Calculated properties

* Hf2GaSi (P21/m): r²SCAN volume 17.7 Å³/atom
* orthorhombic Ti$_{3}$Sn: r²SCAN volume 18.1 Å³/atom
* SrTiN$_{2}$ (No. 129): r²SCAN volume 14.5 Å³/atom
* PrGa5 (I4/mmm), no spin: r²SCAN volume 20.0 Å³/atom
* KNaSO$_{4}$ (No. 156): r²SCAN volume 13.8 Å³/atom; vs lab value: volume 13.96 Å³/atom (diffraction)
* CaNi$_{5}$ (No. 191): r²SCAN volume 13.4 Å³/atom
* gibbsite (aluminium hydroxide): r2SCAN+rVV10 volume 7.4 Å³/atom; vs lab value: volume 7.64 Å³/atom (diffraction)
* GaV3O8 (Cm): PBE0 volume 11.3 Å³/atom
* LaGdO2 (R-3m): r2SCAN+rVV10 volume 15.7 Å³/atom
* Sr$_{2}$CrSbO$_{6}$ (No. 225): r2SCAN+U volume 12.3 Å³/atom
* Rb₂WBr₆ (Fm3̄m): r²SCAN volume 33.2 Å³/atom; vs lab value: volume 32.06 Å³/atom (diffraction)
* vanadium diphosphide (No. 12): r²SCAN volume 13.6 Å³/atom